DFT results

tetragonal Sc3Ta2N5O2 in I4/mmm | r²SCAN | density: 6.618 g/cm³ | mean distance to the nearest neighbour: 2.040 Å | lattice constant a: 4.015 Å | lattice constant c: 18.64 Å | mean distance from the Sc site to its first shell of neighbours: 2.607 Å
cubic FeNi3S4 in P-43m, +3% equibiaxial strain in (001), other strain components zero | GGA-PBEsol | energy relative to the unstrained cell: 10.98 meV/atom | mean in-plane stress, positive in tension: 3.780 GPa
PtAuAs2 in P-3m1 | r²SCAN | formation energy: -0.09 eV/atom
monoclinic MnCo2Bi3S6 in C2/m | PBEsol+DMFT | largest lasting moment of a d shell in the paramagnet: 2.508 μB | largest instantaneous moment of a d shell: 2.843 μB
orthorhombic Ti3Ga3Al2 in Pmmm | r²SCAN | elastic Debye temperature: 508.6 K
tetragonal WNb5Al2 in P-4m2 | HSEsol | calculated band gap: 0.00 eV
ZrHf3Se8 in R-3m | HSE (remark: doubtful: it includes the strain energy of another functional's geometry) | formation energy: -1.54 eV/atom
monoclinic Rb2PuO2Cl4 in C2/m, (001) in-plane biaxial strain of +2.4% | r2SCANh | magnetic moment: 0.22 μB/atom
tetragonal AlMnPd6 in P4/mmm | GGA-PBEsol | density: 10.50 g/cm³ | mean distance to the nearest neighbour: 2.717 Å | lattice constant a: 5.448 Å | lattice constant c: 3.840 Å | mean distance from the Al site to its 12 nearest neighbours: 2.718 Å
Mg5BeNiSe8 in Immm | HSE | calculated band gap: 0.61 eV
corundum-type gallia, (10-10) in-plane biaxial strain of -2.4% | GGA-PBEsol | volume: 9.5 Å³/atom [measured: unstrained Ga2O3 (C2/m): volume 10.44 Å³/atom (273 K, diffraction)]
tetragonal ZnAc2O4 in I4/mmm, (001) in-plane biaxial strain of +0.5% | HSE | lattice constant a: 3.980 Å | lattice constant c: 13.17 Å | density: 9.286 g/cm³ | mean distance to the nearest neighbour: 2.221 Å | shortest distance from O to its first shell of neighbours: 1.990 Å | longest distance from O to its first shell of neighbours: 2.442 Å
monoclinic C6Br4O6Ru2 in C2/m | rVV10 | calculated band gap: 2.04 eV
orthorhombic BaGa2B2O7 in Cmcm, (001) in-plane biaxial strain of -4.5% | RS-DDH | calculated smallest direct gap: 7.356 eV
tetragonal Rb2TiWN4 in I-4, +2% equibiaxial strain in (001), other strain components zero | HSE | calculated smallest direct gap: 2.696 eV | hole mass (harmonic mean over directions): 0.655 m_e | energy relative to the unstrained cell: 5.633 meV/atom | mean in-plane stress, positive in tension: 2.289 GPa
monoclinic VCo3Pd2 in C2/m | PBEsol+DMFT | calculated band gap: 0.00 eV